Task: estimate the mBJ result for Ga3PAs2 (No. 36) (cell parameters taken from Al3PAs2).
Answer: electron effective mass 0.19 electron masses

Task: estimate the DFT (r2SCAN) result for BaLaNi2O6 (No. 123).
Answer: calculated band gap 0.00 eV

Q: What does DFT (r2SCAN) give for Hf2TiO6 (No. 164) (external pressure of 10 GPa)?
A: The volume is 9.9 Å³ per atom.

Q: What does PBEsol+D3 give for CdHgSTe (No. 156) (-0.5% uniaxial deformation along [0001]) (remark: without LO-TO splitting)?
A: The highest zone-center phonon is 278 cm⁻¹.

Q: What does revTPSS give for NaCrO2 (C2/m)?
A: The electron effective mass is 1.49 electron masses.

Task: estimate the DFT-PBEsol result for hcp W.
Answer: density of states within about 0.2 eV of the Fermi level 0.996 states/eV per atom

Q: What does DFT-PBE give for Y2ScInN4 (No. 166) (biaxially strained by +2% in the (10-10) plane)?
A: The lattice constant a is 3.377 Å, the lattice constant c is 33.19 Å, the density is 5.890 g/cm³, the mean distance to the nearest neighbour is 2.341 Å, the shortest distance from N to its first shell of neighbours is 2.316 Å and the longest distance from N to its first shell of neighbours is 2.457 Å.

Q: What does DFT-PBEsol give for α-Ge3N4?
A: The lattice constant a is 8.223 Å, the lattice constant c is 5.946 Å, the density is 5.225 g/cm³, the mean distance to the nearest neighbour is 1.834 Å and the shortest distance from Ge to another atom is 1.827 Å.
Measurements on it find a = 8.196, c = 5.93 Å (α) and a density of 5.25 g/cm³ (α).

Task: estimate the hybrid DFT (HSE06) result for rhombohedral perovskite LaGaO3.
Answer: calculated smallest direct gap 5.157 eV
When LaGaO3 (Pnma) is measured, the band gap is 4.4 eV.

Task: estimate the DFT-PBE result for HfZrC2 (No. 166) (biaxially strained by +2% in the (0001) plane).
Answer: density of states within about 0.2 eV of the Fermi level 0.144 states/eV per atom, energy relative to the unstrained cell 15.81 meV/atom and mean in-plane stress, positive in tension 9.701 GPa

Q: What does DFT-PBEsol give for ScZrGa2 (No. 47) (biaxially strained by +1% in the (001) plane)?
A: The volume is 18.2 Å³ per atom.

Task: estimate the DFT (LDA) result for MgBiVO5 (No. 14).
Answer: calculated band gap 3.01 eV

Task: estimate the DFT (LDA) result for ZrTiGeSi3 (No. 5).
Answer: volume 15.1 Å³ per atom

Task: estimate the DFT-PBEsol result for WAs (No. 109).
Answer: density of states within about 0.2 eV of the Fermi level 0.627 states/eV per atom and mean Fermi velocity 4.126 10⁵ m/s

Q: What does DFT-PBEsol give for PtNiCu2Al4 (No. 47) (biaxially strained by -2% in the (001) plane)?
A: The longest distance from Al to its first shell of neighbours is 3.206 Å and the strain normal to the (001) plane is 3.597 %.

Q: What does PW91 give for PbMnSe2 (No. 141)?
A: The calculated band gap is 0.27 eV.